Calculated properties

Task: estimate the DFT-r2SCAN result for Y2Ni7 [R-3m].
Answer: largest site-resolved magnetic moment 0.48 μB, magnetisation μ_0M 0.16 T, magnitude of the spin polarisation P at the Fermi energy 42 % and energy change from FM to the most stable non-FM ordering 17 meV per magnetic atom
In experiments on it, the ordered moment is 0.06 μB (polycrystal, for Ni, 4 K, SQUID magnetisation at 50 kOe) and the saturation moment per atom is 0.06244 μB (3-layer polytype, polycrystal, 5 K, magnetisation to 9 T).